First-principles data

crystal; space group; case; experiment; theory; remark; result
InGaO2; -; sheet; -; PBEsol; doubtful; CBM depth below vacuum 6.62 eV
Mo2Se3Te; P-3m1, trigonal; -; -; LDA; doubtful: it includes the strain energy of another functional's geometry; ΔHf -0.57 eV per atom
SnSi3; P-4m2, tetragonal; -; -; r2SCAN; -; "Hill-averaged shear modulus GH 52.53 GPa; isotropic Young's modulus in the Voigt–Reuss–Hill (VRH) scheme 128.7 GPa; c11 155.7 GPa; c12 26.69 GPa; c13 51.42 GPa"
PbGeTi2O6; I4mm, tetragonal; -; -; PET-OMat-S (machine-learned potential); -; average volume per atom 14.0 Å3/atom
SnGeSi2O8; Imm2, orthorhombic; -; -; PBEsol; -; ΔHf -2.15 eV per atom
Al4P3As; Cm, monoclinic; -2.4% uniaxial strain parallel to [010]; -; r2SCAN; -; "a 12.98 Å; b 3.812 Å; lattice parameter c 6.814 Å; mass density 2.754 g/cm3; average distance from each atom to its closest neighbor 2.368 Å; minimum first-shell distance around As 2.413 Å"
BaCdOS; R3m, rhombohedral; same cell size and shape as BaSrOS; -; PBE; -; "average distance from each atom to its closest neighbor 2.582 Å; ⟨dNN⟩ (Cd site, 6-fold coordination) 2.858 Å"
tetragonal ZrOS; P4/nmm, tetragonal; ε_biax = -1% in the (001) plane; -; PBE; doubtful; "average ε∞ 10.29; polarization-averaged long-wavelength refractive index 3.208"
ScVSi2; Pmn21, orthorhombic; -; -; PBE; -; calculated E_gap 0.00 eV
body-centered cubic Pd; -; -; -; revPBE; -; "electronic density of states near the Fermi level (within about 0.2 eV) 1.242 states/eV per atom; mean Fermi speed 4.888 10⁵ m/s"
Ba3ZrTi2O9; P4mm, tetragonal; -; -; PET-OMat-S (machine-learned potential); -; average volume per atom 14.0 Å3/atom
CoNiSi4; R-3m; +1% biaxial strain in the (0001) plane; -; CHGNet 0.3.0 (machine-learned potential); -; "strain energy 1.857 meV atom⁻¹; mean biaxial stress (tension positive) 2.057 GPa"
TaNbC2; R-3m, rhombohedral; -; -; PBE; -; "electronic density of states near the Fermi level (within about 0.2 eV) 0.346 states/eV per atom; mean Fermi speed 7.319 10⁵ m/s"
SnPtS4; P-3m1, trigonal; -; -; rev-vdW-DF2; -; average volume per atom 20.9 Å3/atom
fcc Co; -; uniaxial strain ∥ [111]: +1.5%, transverse dimensions constant; Co (cubic close-packed (fcc), nanocrystalline, Fm-3m): ordered moment = 1.8 μB (film, 21.6 nm, for Co, 300 K, SQUID magnetometry); WC; -; "electronic density of states near the Fermi level (within about 0.2 eV) 1.135 states/eV per atom; mean Fermi speed 3.832 10⁵ m/s; spin polarization around the Fermi energy -73.57 %; maximum site-projected spin moment 1.740 Bohr magnetons; strain energy 2.932 meV atom⁻¹; longitudinal stress in uniaxial tension (+) or compression (−) 6.797 GPa"
GaAlAs2; Cm, monoclinic; +0.8% uniaxial strain parallel to [100]; -; PBEsol; -; average volume per atom 23.1 Å3/atom
Sc3InN4; R-3m, rhombohedral; -; -; r2SCAN+D3(BJ); -; electron effective mass m* 0.45 mₑ
rock-salt AgBr; Fm-3m, cubic; ε_biax = -1% in the (111) plane; -; GFN1-xTB (tight binding); -; "strain energy 0.424 meV atom⁻¹; mean biaxial stress (tension positive) -0.259 GPa"
bronze-phase TiO2; -; ε_biax = +3% in the (001) plane; unstrained TiO2 (anatase, I41/amd): electron mass = 1 m_e (approximate); GFN1-xTB (tight binding); doubtful; electron effective mass m* 2.84 mₑ
Zr2CSi; Pmmn, orthorhombic; -; -; vdW-DF; -; calculated E_gap 0.00 eV
antifluorite Mg2Ge; -; -; shear modulus = 46.8 GPa (Voigt average from measured stiffnesses), C11 = 117.9 GPa, C12 = 23 GPa (single crystal, 298 K, adiabatic), C44 = 46.5 GPa; LDA; -; "Hill-averaged shear modulus GH 46.22 GPa; isotropic Young's modulus in the Voigt–Reuss–Hill (VRH) scheme 108.9 GPa; c11 118.5 GPa; c12 25.48 GPa; c44 46.04 GPa; polycrystalline Poisson's ratio ν (Hill average) 0.178"
Ba2AgSb; Fm-3m, cubic; +1% biaxial strain parallel to (110), zero out-of-plane strain; -; MACE-MPA-0 (machine-learned potential); without LO-TO splitting; top zone-centre optical mode 88 1/cm
TaNbO5; P2/m, monoclinic; ε_biax = -2.4% in the (001) plane; -; GLLB-SC; doubtful; hole conductivity effective mass (directional harmonic mean) 4.915 mₑ
MgZnO2; R3m, rhombohedral; ε_biax = +1% in the (0001) plane; Mg0.5Zn0.5O (alloy): band gap = 4.5 eV (film, metastable solid solution); GW (G0W0 from PBEsol); -; calculated E_gap 3.20 eV
GaAlNAs; P3m1; +1.5% uniaxial strain along [0001]; -; PBE; -; average volume per atom 16.7 Å3/atom
WTiSi2; P-6m2, hexagonal; -; -; PBE; -; bulk modulus K 169 GPa
InGa2Sb3; P63mc; -; -; LDA; -; lowest zone-centre optic mode frequency (negative when imaginary) 24.31 1/cm
MnS2; R-3m, rhombohedral; -; MnS2 (cubic, Pa-3): density = 3.463 g/cm³; rev-vdW-DF2; -; "mass density 3.467 g/cm3; average distance from each atom to its closest neighbor 2.318 Å; a 3.267 Å; lattice parameter c 18.51 Å; minimum Mn–neighbor distance d_min 2.318 Å"
InGa2Al2Sb5; R3m, rhombohedral; -; -; RPBE; doubtful: the gap is so narrow that the bands may be inverted; electron effective mass m* 0.03 mₑ
HfZr3O8; C2/m, monoclinic; -4.5% uniaxial strain parallel to [010]; -; AM05; -; calculated direct band gap 3.489 eV
NiCu; Pm-3m; -; -; PBE; -; "mean Fermi speed 2.165 10⁵ m/s; maximum site-projected spin moment 0.145 Bohr magnetons"
Ga3PAs2; Imm2; -0.75% uniaxial strain along [001]; -; HSE06@PBE; -; calculated E_gap 1.35 eV